First-principles data

r2SCAN predicts that niobium metal has a bulk modulus of 177 GPa. Measurements on Nb (Im-3m) find a bulk modulus of 170 GPa (polycrystal, 293 K). PBE+D3 gives In4SbAs2P in P-42m a bulk modulus of 50 GPa. r2SCAN gives Sn2GeSiO8 in Cmm2 a formation energy of -2.0 eV per atom. PET-OMAD-S+D3(BJ) (machine-learned potential) gives Ga2SeS in P-6m2 (P-6m2 ordering, 0% unlike pairs) a volume of 21 Å³ per atom. vdW-DF-cx predicts that lithium metavanadate in R-3 has a hole mass (harmonic mean over directions) of 1.869 m_e. LDA gives SnZnO2 in R-3m (at 12 GPa) a calculated band gap of 0.0 eV. vdW-DF-cx gives gallium antimonide (remark: without LO-TO splitting) a highest zone-center phonon frequency of 224 cm⁻¹. In the lab, it shows a highest zone-centre phonon of 225.6 cm⁻¹ (zinc blende, Raman scattering). GLLB-SC predicts that vacancy-ordered double perovskite rubidium hexabromoplatinate (same cell size and shape as Rb2SeBr6) has a calculated smallest direct gap of 2.493 eV. r2SCAN predicts that hafnium titanate in I-4m2 (+2.4% biaxial (001) strain at constant perpendicular cell length) has an energy relative to the unstrained cell of 20.54 meV/atom and a mean in-plane stress, positive in tension of 10.30 GPa. TPSS gives La2TaNbN4 in P-6m2 a calculated band gap of 0.0 eV. LAK predicts that Pt3S4 in Fd-3m (remark: doubtful: the k-points may have missed a band edge, or a crossing of bands) has a calculated smallest direct gap of 0.727 eV. PBE gives rock-salt cadmium selenide (remark: doubtful) a density of states within about 0.2 eV of the Fermi level of 0.172 states/eV per atom. MACE-MPA-0 (machine-learned potential) predicts that LaAgHf2O6 in P4/mmm has a volume of 14 Å³ per atom. GFN1-xTB (tight binding) gives a freestanding sheet of NbWS4 (strained +1.6% along both in-plane axes) a lowest optical phonon at the zone centre (negative if imaginary) of 102.9 cm⁻¹. PBE predicts that Ca3Mg3FeP4 in P63mc has a lattice constant a of 8.726 Å and a lattice constant c of 6.826 Å. PET-OMat-S (machine-learned potential) predicts that CoPd3Si8 in Cmmm (remark: without LO-TO splitting) has a highest zone-center phonon frequency of 343 cm⁻¹.